Relaxed structures from a DFT study of Ag on Hf's site in HfSiO4 (I41/amd)

They can include metastable forms and reference structures, such as a clean host or a free molecule. Learned potentials proposed many of the starting structures, and made any amorphous part.

A periodic cell (AgHf15O64Si16, charge +1), relaxed in DD-RSH-CAM with forces of up to 0.32 eV/Å left:
96
Lattice="6.5812 -6.5812 5.9708 6.5812 6.5812 5.9708 -6.5812 -6.5812 5.9708" pbc="T T T"
O 1.215 -1.651 2.659
O -1.218 -1.647 2.669
Si 0.003 -1.649 3.72
Hf 3.288 1.655 3.735
O 3.259 -2.866 4.138
O 3.253 -0.432 4.136
O 0.006 -2.848 4.804
O 0.01 -0.449 4.803
Si 3.155 -1.648 5.141
Hf -0.001 -4.931 5.245
O -4.488 -4.931 5.626
O 4.485 -4.931 5.629
O 4.485 1.63 5.628
O -2.086 -4.934 5.651
O 2.087 -4.929 5.651
O 2.087 1.632 5.651
O 4.442 -1.642 6.241
O 2.072 -1.649 6.307
Si -3.299 -4.923 6.713
Si 3.297 -4.925 6.717
Hf 0.012 -1.648 6.712
Si 3.298 1.625 6.717
Hf 6.58 4.932 6.726
O 0.002 -3.713 7.13
O 6.579 -3.747 7.125
Ag 6.579 -1.648 7.06
O 6.582 0.451 7.126
O 0.001 -6.127 7.157
O 6.582 -6.149 7.163
O 6.579 2.851 7.164
O -3.334 -3.668 7.739
O -3.295 -6.113 7.802
O 3.291 -6.118 7.805
O 3.329 -3.683 7.761
O 3.329 0.383 7.76
O 3.293 2.819 7.804
Hf -3.277 -8.23 8.167
Hf 3.277 -8.231 8.173
Si -0.001 -4.915 8.218
Si 6.581 -4.935 8.222
Si 6.582 1.638 8.223
Hf 3.195 -1.65 8.282
O -1.215 -8.227 8.614
O 1.215 -8.233 8.62
O -1.188 -1.649 8.646
O 1.193 -1.65 8.65
O 5.337 -1.65 8.775
O 7.825 -1.649 8.777
O -1.227 -4.87 9.263
O 1.222 -4.875 9.267
O 5.377 -4.919 9.304
O 7.786 -4.913 9.303
O 5.378 1.62 9.304
O 7.787 1.618 9.303
Si -0.002 -8.23 9.718
Hf 3.292 -4.928 9.71
Si 0 -1.649 9.748
Hf 3.293 1.629 9.709
Hf 9.87 1.629 9.706
Si 6.578 -1.649 9.825
O 3.329 -9.451 10.123
O 3.323 -7.012 10.123
O 3.278 -2.845 10.125
O 9.885 -2.843 10.124
O 3.277 -0.454 10.125
O 9.885 -0.455 10.125
O -0.014 -9.522 10.638
O -0.004 -6.939 10.639
O 0 -2.856 10.802
O 6.581 -2.864 10.847
O 0.001 -0.442 10.803
O 6.581 -0.435 10.847
Si 3.445 -8.231 11.121
Hf -0.002 -11.473 11.193
Hf -0.002 -4.988 11.193
Hf 6.581 -4.948 11.217
Si 3.287 -1.649 11.212
Si 9.875 -1.649 11.214
O 4.495 -4.951 11.622
O 2.093 -4.946 11.598
O 2.128 -8.237 12.217
O 4.541 -8.227 12.274
O 2.092 -1.649 12.284
O 4.494 -1.649 12.272
O 8.667 -1.649 12.275
O 11.071 -1.649 12.288
Si 3.282 -4.956 12.685
Hf 6.581 -1.649 12.761
O 6.586 -6.166 13.101
O 6.579 -3.752 13.128
O 3.244 -6.209 13.713
O 3.289 -3.765 13.773
Hf 3.392 -8.23 14.246
Si 6.58 -4.964 14.189
O 5.354 -5.013 15.234
O 7.803 -5.001 15.237
